DFT results

WNbGe2Si2 in C2/m, at 10 gigapascals; DFT-PBEsol; mean atomic volume: 14.0 Å^3/atom
Ni3Au in P63/mmc; mBEEF; mean atomic volume: 12.3 Å^3/atom
GaInAg2Au8 in P2/m; PET-MAD-S 1.6 (machine-learned potential); mean atomic volume: 17.8 Å^3/atom
Ti2Se in P63/mmc; DFT-r2SCAN; mean atomic volume: 17.5 Å^3/atom [experimental value: Ti2Se (Pnnm): volume 16.46 Å³/atom (diffraction)]
Hf3WSc3N8 in R-3m; MACE-MPA-0 (machine-learned potential); mean atomic volume: 11.9 Å^3/atom
CF2OS in P21/c, under biaxial strain of -2.25% in the (010) plane; HSE06+D3; mean atomic volume: 15.8 Å^3/atom
LaMoO4 in C2/c; DFT-r2SCAN; mean atomic volume: 13.7 Å^3/atom
Zr2Ba2O5 in P4/mmm; DFT-PBEsol; mean atomic volume: 15.9 Å^3/atom
ZnPbSe2 in P4/mmm; DFT-r2SCAN; mean atomic volume: 22.9 Å^3/atom
Ta3Si in I-4; DFT-HSE06; mean atomic volume: 16.8 Å^3/atom
Ca2Rh3Zn in R-3m, -1% uniaxial strain along [0001]; PET-MAD-S 1.6 (machine-learned potential); mean atomic volume: 17.6 Å^3/atom
delafossite ScAgO2 in R-3m; DFT-PBEsol; mean atomic volume: 13.6 Å^3/atom
Sc2GeO5 in C2/c; DFT-PBEsol; mean atomic volume: 12.6 Å^3/atom [experimental value: volume 12.69 Å³/atom (diffraction)]
TiS in P-6m2, under biaxial strain of +0.8% in the (11-20) plane; GFN1-xTB (tight binding); mean atomic volume: 15.9 Å^3/atom [experimental value: unstrained TiS (R-3m): volume 14.86 Å³/atom (diffraction)]
W3Zr3C5 in Cm, under biaxial strain of +2% in the (001) plane; rev-vdW-DF2; mean atomic volume: 12.8 Å^3/atom
hexagonal NbB2; SCAN; mean atomic volume: 9.3 Å^3/atom
GeI4 in I-42m; PBEsol+D3(BJ); mean atomic volume: 37.3 Å^3/atom [experimental value: GeI4 (Pa-3): volume 42.02 Å³/atom (diffraction)]
Ba2Cr4As4N in Pmmm, no spin; DFT-PBEsol; mean atomic volume: 18.3 Å^3/atom
CuNi6Ge in P-6m2; DFT-PBEsol; mean atomic volume: 10.8 Å^3/atom
VFeSc2O6 in R3, under biaxial strain of -0.8% in the (0001) plane; DFT-r2SCAN (remark: doubtful: the run may have ended in a false, metastable or unconverged electronic or spin state); mean atomic volume: 10.7 Å^3/atom
Mg4SiGe3P2As6 in P1, +0.75% uniaxial strain parallel to [001]; DFT-PBEsol; mean atomic volume: 23.6 Å^3/atom
Ba2CdSeO6 in Fm-3m; rev-vdW-DF2; mean atomic volume: 13.8 Å^3/atom
HfMnPd6 in P4/mmm; PET-OMat-S (machine-learned potential); mean atomic volume: 15.6 Å^3/atom
Ti5Si in R32, at 7.5 gigapascals; DFT-PBEsol; mean atomic volume: 14.9 Å^3/atom
UCo4Sn in F-43m, +0.5% uniaxial strain along [111]; PET-OMat-S (machine-learned potential); mean atomic volume: 14.1 Å^3/atom
GeH3Cl in Cmc21, at 1 gigapascals; r2SCAN+D3(BJ); mean atomic volume: 14.3 Å^3/atom
A15 Ti3Ir in Pm-3n, -1% uniaxial strain along [001]; DFT-HSE06; mean atomic volume: 15.5 Å^3/atom [experimental value: unstrained Ti3Ir (Pm-3n): volume 15.64 Å³/atom (diffraction)]
NiFeRh2Zr8 in P4212; DFT-r2SCAN; mean atomic volume: 19.2 Å^3/atom
Zn4Se3S in P-43m; DFT-PBEsol; mean atomic volume: 21.6 Å^3/atom
Sr2CoPd3Al4 in P-4m2; PET-OMat-S (machine-learned potential); mean atomic volume: 19.8 Å^3/atom
C18H12Cl4 in P-1; rVV10 (remark: doubtful: the cell isn't fully relaxed); mean atomic volume: 11.6 Å^3/atom
In4Co6PdAu in P3m1; MACE-MPA-0 (machine-learned potential); mean atomic volume: 15.1 Å^3/atom